Simulation summary

r2SCAN meta-GGA run on Al3 C3 Hf4 Ta2 (space group No. 15), neutral Al_{Ta}, cell size N_atoms = 24 finished: density of states N(E) averaged over approximately EF ± 0.4 eV = 0.328 states/eV per atom
r2SCAN meta-GGA run on Ca1 Ga2 Mg5 (space group No. 71), Ge_{Ga}, 1 out of 6 finished: density of states N(E) averaged over approximately EF ± 0.4 eV = 0.341 states/eV per atom
r2SCAN+SOC run on Ca2 Pt6 Si3 (space group No. 157), neutral Si_{Pt} (10-fold site), cell size N_atoms = 33 finished: density of states N(E) averaged over approximately EF ± 0.4 eV = 0.400 states/eV per atom
HSE03 run on Ti2AgAl5 (space group P4/mmm), Fe substituting for Al (next to 8 Al and 4 Ti), 1 in 20 finished: density of states N(E) averaged over approximately EF ± 0.4 eV = 0.346 states/eV per atom, spin polarisation near the Fermi level = 1.09 %, total spin magnetic moment of the cell = 2.447 μ_B, largest local spin magnetic moment μ_spin = 2.955 μ_B
r2SCAN meta-GGA run on Al6 Ru1 (space group No. 63), Cr_{Ru}, 1 out of 4 finished: density of states N(E) averaged over approximately EF ± 0.4 eV = 0.262 states/eV per atom
DFT-LDA run on Ir5Ge7 (space group I4mm) finished: density of states N(E) averaged over approximately EF ± 0.4 eV = 0.389 states/eV per atom
r2SCAN+rVV10 run on Au1 Cu5 Zn2 (space group No. 55), Ag_{Au}, 1 out of 4 finished: density of states N(E) averaged over approximately EF ± 0.4 eV = 0.278 states/eV per atom
r2SCAN meta-GGA run on PdNiSb (space group F-43m), Pb substituting for Sb, 1 in 8 finished: density of states N(E) averaged over approximately EF ± 0.4 eV = 0.651 states/eV per atom
DFT (PBEsol) run on Cr2Rh5 (space group C2/c) finished: density of states N(E) averaged over approximately EF ± 0.4 eV = 1.095 states/eV per atom, isotropic shear modulus μ (Hill approximation) = 141.1 GPa, E_Hill = 364.4 GPa, ν_VRH = 0.291, polycrystalline longitudinal elastic wave velocity vl = 6.481 km/s, speed of sound (shear waves, polycrystal) = 3.519 km/s
DFT (PBEsol) run on Mo1 Ta1 (space group No. 129) finished: density of states N(E) averaged over approximately EF ± 0.4 eV = 0.681 states/eV per atom
DFT (PBEsol) run on L12 MnPt3, Co_{Mn}, 11.1% Co substitution finished: density of states N(E) averaged over approximately EF ± 0.4 eV = 0.887 states/eV per atom, spin polarisation near the Fermi level = 13.63 %, total spin magnetic moment of the cell = 37.24 μ_B, largest local spin magnetic moment μ_spin = 3.786 μ_B
HISS run on Pt3 Se5 Te3 Zr1 (space group No. 156), S_{Se} (site 5 of 5), 1 out of 15 finished: density of states N(E) averaged over approximately EF ± 0.4 eV = 0.239 states/eV per atom
HSE03 run on Co1 P1 Rh1 (space group No. 129) finished: density of states N(E) averaged over approximately EF ± 0.4 eV = 0.591 states/eV per atom
HSE06 hybrid DFT run on hexagonal MnCoGe (space group P63/mmc) finished: density of states N(E) averaged over approximately EF ± 0.4 eV = 0.317 states/eV per atom, spin polarisation near the Fermi level = -23.58 %, largest local spin magnetic moment μ_spin = 3.972 μ_B [experiment: ordered moment 2.4 μB (hexagonal Ni2In-type, for Mn, NMR)]
r2SCAN+SOC run on Nb2GaC MAX phase (space group P63/mmc), Mg substituting for Ga, 1 in 8 finished: density of states N(E) averaged over approximately EF ± 0.4 eV = 0.384 states/eV per atom
HISS run on Ga1 Pd1 Sc1 (space group No. 187), neutral V_{Sc}, cell size N_atoms = 36 finished: density of states N(E) averaged over approximately EF ± 0.4 eV = 0.416 states/eV per atom
DFT-LDA run on Al4 Ta1 Ti1 (space group No. 63), Sc_{Ti}, 1 out of 6 finished: density of states N(E) averaged over approximately EF ± 0.4 eV = 0.431 states/eV per atom
r2SCAN meta-GGA run on S7 Y5 (space group No. 12), neutral V_{Y} (site 3 of 3), cell size N_atoms = 36 finished: density of states N(E) averaged over approximately EF ± 0.4 eV = 0.002 states/eV per atom
DFT (PBEsol) run on beta-Nb2C (space group P-31m) finished: density of states N(E) averaged over approximately EF ± 0.4 eV = 0.493 states/eV per atom
r2SCAN meta-GGA run on Ge3 Lu3 Ru2 (space group No. 63) finished: density of states N(E) averaged over approximately EF ± 0.4 eV = 0.404 states/eV per atom
rVV10 run on Bi1 In2 Sb3 Te9 (space group No. 1), neutral F_{i}, cell size N_atoms = 30 finished: density of states N(E) averaged over approximately EF ± 0.4 eV = 0.374 states/eV per atom
HISS run on Se2 Zr3 (space group No. 139), C_{Se}, 6.25% C substitution finished: density of states N(E) averaged over approximately EF ± 0.4 eV = 0.285 states/eV per atom
r2SCAN+rVV10+SOC run on Ga1 La1 Rh1 (space group No. 129), Zn_{Ga}, 1 out of 8 finished: density of states N(E) averaged over approximately EF ± 0.4 eV = 0.681 states/eV per atom
HSE12s run on VMo3Ge5Si3 (space group Pm), neutral Si vacancy (next to 3 Ge, 4 Mo, 2 Si and 1 V), 24-atom cell finished: density of states N(E) averaged over approximately EF ± 0.4 eV = 0.326 states/eV per atom
HSE06 hybrid DFT run on ZrNi3Ge2Si2 (space group Pm) finished: density of states N(E) averaged over approximately EF ± 0.4 eV = 0.282 states/eV per atom
r2SCAN meta-GGA run on lacunar spinel Mo4AlS8 (space group No. 216), In_{Mo}, 1 out of 8 finished: density of states N(E) averaged over approximately EF ± 0.4 eV = 0.246 states/eV per atom, spin polarisation near the Fermi level = -12.67 %, total spin magnetic moment of the cell = 0.640 μ_B, largest local spin magnetic moment μ_spin = 0.142 μ_B
DFT (PBEsol) run on MgTiCu4 (space group F-43m), Hf substituting for Ti, 1 in 4 finished: density of states N(E) averaged over approximately EF ± 0.4 eV = 0.620 states/eV per atom
DFT-LDA run on Co1 Fe1 In1 Zr1 (space group No. 216), Ta_{Zr}, 25% Ta substitution finished: density of states N(E) averaged over approximately EF ± 0.4 eV = 0.712 states/eV per atom
r2SCAN meta-GGA run on Au1 Ir2 Zn4 (space group No. 65), Cd_{Zn} (11-fold site), 1 out of 16 finished: density of states N(E) averaged over approximately EF ± 0.4 eV = 0.287 states/eV per atom
DFT (PBEsol) run on Cu3 Sb1 Te4 (space group No. 31), Mo_{Sb}, 1 out of 4 finished: density of states N(E) averaged over approximately EF ± 0.4 eV = 0.413 states/eV per atom
vdW-DF3-opt2 run on C1 La4 Se3 (space group No. 13), neutral V_{La} (next to 2 C and 4 Se), cell size N_atoms = 32 finished: density of states N(E) averaged over approximately EF ± 0.4 eV = 0.349 states/eV per atom
r2SCAN+rVV10 run on 211 MAX phase Nb2AlC finished: density of states N(E) averaged over approximately EF ± 0.4 eV = 0.335 states/eV per atom